- YReCo intermetallic (Imma, No. 74): a learned potential, quasi-harmonic to first order, on a structure that the potential relaxed and DFT didn't thermal expansion coefficient along the c axis at 300 K from a machine-learned potential 5.7 ppm/°C
- TiPtSi (F-43m): r²SCAN ρ_calc 8.92 g/cm³, energy above the convex hull of competing phases 9 meV atom⁻¹, energy of cohesion 6.06 eV atom⁻¹
- Cs2CdSiSe4 (C2/c, No. 15), temperature: 300: r²SCAN+rVV10 κL along c at 300 K (r2SCAN-BTE) 0.26 W/(m·K)
- thorium monosulfide (P63/mmc, No. 194): r²SCAN formation energy from the elements -1.88 eV atom⁻¹; vs expt.: ThS (cubic, Fm-3m): formation enthalpy = -399.6 kJ/mol (298 K)
- (101)-oriented ordered ZnSnAs0.5P1.5 surface (C2, No. 5): r²SCAN γ_surf 0.83 J/m2
- MgAs2 (P41212): r²SCAN+rVV10 bulk modulus B0 48 GPa
- NaLi2Ca3Mg3SbAs2Te3 (P31m): r²SCAN average volume per atom 26.4 A^3/atom
- Os4GaSi3 (P4/mmm), (001) surface: PBEsol workfunction 4.28 eV
- thallium manganese gold oxide TlMnAuO5 (Pbam, No. 55): r²SCAN+U ρ_calc 9.14 g/cm³, energy above the convex hull of competing phases 84 meV atom⁻¹
- ramsdellite-type titanium dioxide: B3LYP, of the electrons alone, at long wavelengths refractive index anisotropy (Δn) 0.388, refractive index 2.272; vs expt.: TiO2 (phase not stated): refractive index = 2.72 (powder, at 589 nm, pigment); TiO2 (rutile, P42/mnm): size of the birefringence = 0.287 (mean value)
- molybdenum ruthenium germanide Mo6RuGe (Pm-3, No. 200): r²SCAN (remark: the magnetic order is undecided) magnetization M 0.05 μ_B/atom
- radium barium palladium telluride Ra7BaPd2Te2 (P-3m1, No. 164): r²SCAN+rVV10 formation energy from the elements -0.81 eV atom⁻¹
- scandium aluminum fluoride ScAlF6 (R-3, No. 148), (01-12) surface plane: r²SCAN γ_surf 0.79 J/m2
- magnesium tin nitride (R-3m, No. 166): r²SCAN average volume per atom 11.2 A^3/atom
- ZnGaSbTe (Pmc21, No. 26): HSE06 calculated smallest direct gap 0.73 eV
- zinc blende ZnO: first-order quasi-harmonic phonons in HSE06 (with r²SCAN's k-mesh correction) V(300 K) from first-order QHA with HSE06 12.03 A^3/atom, proportion of the positive thermal expansion contribution cancelled by negative-Grüneisen phonons at 300 K in HSE06 23 %; vs expt.: ZnO (P63mc): volume = 11.90 Å³/atom (298 K, diffraction)
- La3BiThSbHO3 (Pmm2): r²SCAN bulk modulus B0 84 GPa
- γ2-Mn5Al8 (R3m): r²SCAN formation energy from the elements -0.24 eV atom⁻¹; vs expt.: formation enthalpy = -40.8 kcal/mol (298 K)
- (001)-oriented ordered W0.5Mo0.5TeS surface (Pmc21, No. 26): r²SCAN+rVV10 (remark: may be polar) γ_surf 0.28 J/m2
- ordered Ba0.5Ca0.5FeN (P-4m2, No. 115): r²SCAN maximum local moment m_max 2.28 μ_B, magnetization 0.00 T, magnitude of the spin polarisation of the Fermi-level density of states 0.00 %, energy advantage of parallel spin alignment over the best alternative arrangement -290 meV per magnetic atom
- copper palladium oxide Cu2Pd3O8 (P-1, No. 2): r²SCAN+U average volume per atom 12.2 A^3/atom
- lanthanum copper oxide LaCu2O4 (Cmmm, No. 65): r²SCAN bulk modulus B0 123 GPa
- aluminum sulfide AlS2 (R3m, No. 160): r²SCAN, from the Fermi surface average Drude plasma frequency calculated with r2SCAN 4.46 eV
- (311)-oriented cobalt(II) fluoride surface (Pa-3, No. 205): r²SCAN γ_surf 0.73 J/m2